Computed values

Ba2PBr (space group R-3m, rhombohedral)
functional: DFT (PBEsol)
average electron effective mass: 0.44 mₑ

TiNi2Ga (space group P4/mmm)
functional: DFT (PBEsol)
formation energy from the elements: -0.45 eV atom⁻¹
observed: TiNi2Ga (Fm-3m): formation enthalpy -170 kJ/mol (give or take 0.023, by high-temperature direct reaction calorimetry)

PtPd6Au (space group Fm-3m, cubic)
functional: SevenNet-l3i5 (machine-learned potential)
K_0: 176 GPa

LaZnSn2Si (space group I4mm, tetragonal)
functional: r2SCAN meta-GGA
crystallographic density D_x: 6.484 g cm⁻³
mean nearest-neighbour (NN) spacing: 2.760 Å
unit-cell parameter a: 5.026 Å
lattice parameter c: 9.524 Å
avg. NN distance at the Sn site (4 neighbors): 2.775 Å